Calculated properties

NaIrO2 (space group R-3m) by DFT-r2SCAN -> bulk modulus B 132 GPa
LaY2Zr6N9 (space group I4/mmm) by DFT-r2SCAN -> volumetric mass density 6.86 g/cm³, crystal binding energy relative to isolated atoms 6.78 eV per atom, electronic DOS g(EF) 0.291 per eV per atom
VFeCoBe (space group F-43m) by DFT-HSE06 -> computed lowest direct bandgap 1.21 eV
ordered ScGa0.5Al2.5 (space group P4/mmm) by phonons alone in PBEsol, at 300 K -> electron MFP at 300 K 18.5 nm
MgPdO3 (space group C2/m) by DFT-HSE06 -> computed lowest direct bandgap 3.23 eV
La2MgO4 (space group P42/ncm) by DFT-r2SCAN -> volumetric mass density 6.31 g/cm³, E_compound − E_competing phases 33 meV atom⁻¹, crystal binding energy relative to isolated atoms 6.44 eV per atom
Cs2Si2Te5 (space group P213) by r2SCAN+rVV10 -> shear elastic modulus 5 GPa, Young modulus 14 GPa
CdIn (space group R-3m) by r2SCAN+rVV10 -> transport spin polarization (negative if minority spins dominate) 0.00 %, rms group velocity of electrons at the Fermi energy 15.13 10⁵ m/s, ħω_p (minimum over directions) 7.65 eV, product of bulk resistivity and electron mean free path 9.4 10⁻¹⁶ Ω m², (ρλ)_min (best transport axis) 8.3 10⁻¹⁶ Ω m², resistivity scaling figure of merit ρ0 × λ (worst axis) 12.7 10⁻¹⁶ Ω m²
GeAsSe (space group P-3m1) by r2SCAN+rVV10 -> average volume per atom 23 Å^3/atom; vs experimental value: GeAsSe (Pnna): volume = 24.94 Å³/atom (diffraction)
Ti4N3 (space group Cmmm) by DFT-r2SCAN -> 300 K resistivity of 8-nm-wide square nanowires calculated with the r²SCAN functional 37.6 micro-ohm cm
Ca2BiTaO6(001) (space group P21) by DFT-r2SCAN -> VBM depth below vacuum 4.9 eV
Fe2Ga3N5 (space group Cmc21) by DFT-HSE06 -> computed Eg 2.7 eV
ordered Cd0.5Zn0.5I2 (space group I41cd), temperature: 300 by DFT-r2SCAN -> c-axis lattice thermal conductivity at 300 K from the Boltzmann transport equation with r2SCAN 0.23 W/m-K
LaPt2O4 (space group P42/mmc) by DFT-r2SCAN -> volumetric mass density 9.73 g/cm³, E_compound − E_competing phases 50 meV atom⁻¹, crystal binding energy relative to isolated atoms 5.54 eV per atom, electronic DOS g(EF) 0.35 per eV per atom
Cu3Ge (space group Fm-3m) by DFT-r2SCAN -> net magnetic moment μ 0.0 μB/atom
MnGa2S4 (space group I-4) by Boltzmann equation in the hybrid HSE06 -> ratio of coherences' conductivity κC to total lattice thermal conductivity at 300 K (Boltzmann equation, HSE06) 1.00 %, HSE06 average phonon linewidth-to-frequency ratio at 300 K 1.0 %
BeZn2SiAsPSe2 (space group Pmm2), temperature: 300 by DFT-r2SCAN -> c-axis lattice thermal conductivity at 300 K from the Boltzmann transport equation with r2SCAN 14.17 W/m-K
CaNi2O4(111) (space group Pnma) by DFT-r2SCAN -> VBM depth below vacuum 4.9 eV
Si3N4 (space group P-43m) by DFT-r2SCAN -> volumetric mass density 3.38 g/cm³, crystal binding energy relative to isolated atoms 5.76 eV per atom; vs experimental value: Si3N4 (hexagonal): cohesive energy = 5.93 eV per atom (atomization energy from thermochemical data at 298 K); Si3N4 (β, P63/m): density = 3.187 g/cm³ (theoretical density from lattice)
GeV3O9 (space group Cc) by r2SCAN+U with independent particles and r2SCAN+U's gap, where absorption reaches 1 per μm (remark: by direct transitions alone, 0.12 eV above the indirect gap) -> threshold energy hν for an absorption coefficient of 1 per micron 0.91 eV
Zn2TiGeN4 (space group Pc) by HSE06, on the structure from r2SCAN, of the electrons alone, at long wavelengths -> optical birefringence from the HSE06 hybrid functional 0.053, HSE06 refractive index 2.421
SiO(SeO3) (space group C2/m) by the Bethe-Salpeter equation (on r2SCAN's bands, from G0W0's gap) -> computed first bright exciton energy (based on the G0W0 gap) 5.20 eV
6H-GaAs by r2SCAN+rVV10 -> E_form -0.4 eV per atom; vs experimental value: GaAs (F-43m): formation enthalpy = -17 kcal/mol (298 K)
Li2Ca5Sc4O10 (space group R-3m) by DFT-r2SCAN -> volumetric mass density 3.36 g/cm³, E_compound − E_competing phases 120 meV atom⁻¹, crystal binding energy relative to isolated atoms 5.73 eV per atom, electronic DOS g(EF) 0.28 per eV per atom
FeCoB2 (space group Pmc21) by DFT-PBEsol -> maximum local magnetic moment 0.96 μB, magnetization 0.39 T, Fermi-level spin polarization magnitude 69 %, FM stabilisation energy against the most favourable competing order 19 meV per magnetic atom
hexagonal TaSi2(11-22) by r2SCAN+rVV10 -> workfunction 4.6 eV; vs experimental value: TaSi2 (P6222): work function = 4.71 eV (298 K)
Mn3GeO8 (space group Cmmm) by mBJ -> computed mBJ band gap indirectness (E_dir − Eg) 0.00 eV
Nb7Bi (space group Pm-3) by DFT-r2SCAN -> E_form 0.0 eV per atom
Mg2InB2 (space group P63/mmc) by DFT-r2SCAN -> E_compound − E_competing phases 29 meV atom⁻¹, electronic DOS g(EF) 0.20 per eV per atom
Ba2La4CuPtO10 (space group Cmmm) by r2SCAN+U (remark: the magnetic order is undecided) -> net magnetic moment μ 0.1 μB/atom
Tl2Ga4Te9 (space group P4/m) by DFT-HSE06 -> computed Eg 1.4 eV
ScInO3 (space group R-3) by DFT-r2SCAN -> bulk modulus B 183 GPa